When Tl₂PBi in No. 122 (on the lattice of In2PBi) is calculated with r2SCAN, the density of states within about 0.2 eV of the Fermi level is 0.063 states/eV per atom.
When SrLaZn2Ga2 in P-3m1 is calculated with LDA, the density of states within about 0.2 eV of the Fermi level is 0.439 states/eV per atom.
We ran LDA on BaNiCu in No. 187 (on the lattice of BaNiZn) and found that its density of states within about 0.2 eV of the Fermi level is 0.660 states/eV per atom, its mean Fermi velocity is 3.708 10⁵ m/s and its largest spin moment on one atom is 0.000 μB.
When BaRu₂GeAs in No. 107 is calculated with r²SCAN+SOC, the density of states within about 0.2 eV of the Fermi level is 0.454 states/eV per atom.
We ran LDA on Ti₂In in No. 194 and found that its density of states within about 0.2 eV of the Fermi level is 1.284 states/eV per atom.
We ran OFR2 on YZr₃N₄ in No. 221 and found that its density of states within about 0.2 eV of the Fermi level is 0.293 states/eV per atom.
When Ir₂C in No. 58 is calculated with r2SCAN, the density of states within about 0.2 eV of the Fermi level is 0.475 states/eV per atom.
When CaAg₂Sn₃ in No. 191 (on the lattice of BaAg2Sn3) is calculated with PBEsol+SOC, the density of states within about 0.2 eV of the Fermi level is 0.409 states/eV per atom.
When AlB2-type niobium diboride in No. 191 is calculated with BLYP, the density of states within about 0.2 eV of the Fermi level is 0.383 states/eV per atom and the mean Fermi velocity is 7.646 10⁵ m/s.
When RhCd in No. 198 is calculated with r²SCAN+rVV10, the density of states within about 0.2 eV of the Fermi level is 0.908 states/eV per atom.
We ran PBEsol on Ir₅Ni in No. 123 (+2% biaxial strain in the (110) plane, other dimensions held) and found that its density of states within about 0.2 eV of the Fermi level is 1.155 states/eV per atom, its energy relative to the unstrained cell is 25.30 meV/atom and its mean in-plane stress, positive in tension is 14.24 GPa.
When HfTi₂ in No. 187 is calculated with HSE06, the density of states within about 0.2 eV of the Fermi level is 0.610 states/eV per atom and the mean Fermi velocity is 2.476 10⁵ m/s.
When Ni₂CuSi in No. 139 is calculated with PBEsol, the density of states within about 0.2 eV of the Fermi level is 0.497 states/eV per atom, the mean Fermi velocity is 5.253 10⁵ m/s, the shear modulus (Hill average) is 67.90 GPa, the Young's modulus (Hill average) is 184.6 GPa, the elastic constant C11 is 274.2 GPa and the elastic constant C12 is 176.2 GPa.
When MgZr₃Pt₂PdAl₂ in No. 38 is calculated with HSE06, the density of states within about 0.2 eV of the Fermi level is 0.328 states/eV per atom.
We ran PBEsol on ZrTiMn4 in F-43m and found that its density of states within about 0.2 eV of the Fermi level is 1.141 states/eV per atom, its spin polarisation near the Fermi level is 27.23 %, its shear modulus (Hill average) is 55.12 GPa, its Young's modulus (Hill average) is 152.1 GPa, its elastic constant C11 is 275.3 GPa and its elastic constant C12 is 178.1 GPa.
When GaSn in No. 187 is calculated with PBEsol+D3(BJ), the density of states within about 0.2 eV of the Fermi level is 0.471 states/eV per atom.
We ran r²SCAN+rVV10 on NiZn₅ in No. 155 and found that its density of states within about 0.2 eV of the Fermi level is 0.309 states/eV per atom.
We ran HISS on TaAl₂ in No. 129 and found that its density of states within about 0.2 eV of the Fermi level is 0.634 states/eV per atom.
When Hf2NbCN2 in I4mm is calculated with vdW-DF-cx, the density of states within about 0.2 eV of the Fermi level is 0.296 states/eV per atom.
We ran PBEsol on half-Heusler LuPtBi and found that its density of states within about 0.2 eV of the Fermi level is 0.066 states/eV per atom, its shear modulus (Hill average) is 45.08 GPa, its Young's modulus (Hill average) is 118.2 GPa, its elastic constant C11 is 161.8 GPa, its elastic constant C12 is 75.20 GPa and its elastic constant C44 is 46.30 GPa.
When SnGe in No. 186 is calculated with LDA, the density of states within about 0.2 eV of the Fermi level is 0.024 states/eV per atom.
When HgSnSTe in No. 12 (on the lattice of PbSnSTe) is calculated with HISS, the density of states within about 0.2 eV of the Fermi level is 0.333 states/eV per atom.
We ran HSE06 on TiZnBi in No. 139 and found that its density of states within about 0.2 eV of the Fermi level is 0.414 states/eV per atom.
We ran r²SCAN-L on FeAu₃ in No. 59 (on the lattice of TaAu3) and found that its density of states within about 0.2 eV of the Fermi level is 0.576 states/eV per atom, its spin polarisation near the Fermi level is -51.86 % and its largest spin moment on one atom is 3.180 μB. When unstrained FeAu3 (alloy, Fm-3m) is measured, the ordered moment is 3 μB (for Fe, SQUID magnetometry).
When BaTeSe₂ in No. 99 (-2% biaxial strain in the (001) plane) is calculated with HSE06 (remark: doubtful: the k-mesh, or the interpolation on it, may be too coarse), the density of states within about 0.2 eV of the Fermi level is 0.137 states/eV per atom.
We ran r²SCAN+rVV10 on CaCo₂Si₂ in No. 139 (+3% uniaxial strain along [110]) and found that its density of states within about 0.2 eV of the Fermi level is 0.411 states/eV per atom, its energy relative to the unstrained cell is 9.924 meV/atom and its uniaxial stress, positive in tension is 7.162 GPa.
When PtAgZn₂ in No. 225 is calculated with r2SCAN, the density of states within about 0.2 eV of the Fermi level is 0.285 states/eV per atom, the mean Fermi velocity is 11.71 10⁵ m/s, the Drude plasma energy (mean over directions) is 8.522 eV and the resistivity times mean free path, ρλ (mean over directions) is 8.294 10⁻¹⁶ Ω m².
When YRuIr in No. 74 (+3% biaxial strain in the (001) plane) is calculated with PBEsol, the density of states within about 0.2 eV of the Fermi level is 1.036 states/eV per atom, the energy relative to the unstrained cell is 21.12 meV/atom and the mean in-plane stress, positive in tension is 6.286 GPa.
We ran TASK on ZrTiAu in I4mm and found that its density of states within about 0.2 eV of the Fermi level is 0.416 states/eV per atom and its mean Fermi velocity is 4.110 10⁵ m/s.
We ran LDA on HfNiP in P-6m2 and found that its density of states within about 0.2 eV of the Fermi level is 0.541 states/eV per atom and its mean Fermi velocity is 4.360 10⁵ m/s.
We ran BEEF-vdW on Sr₂In₃Sn in No. 8 and found that its density of states within about 0.2 eV of the Fermi level is 0.437 states/eV per atom.
We ran LDA on LaPtIn₃ in No. 107 and found that its density of states within about 0.2 eV of the Fermi level is 0.513 states/eV per atom.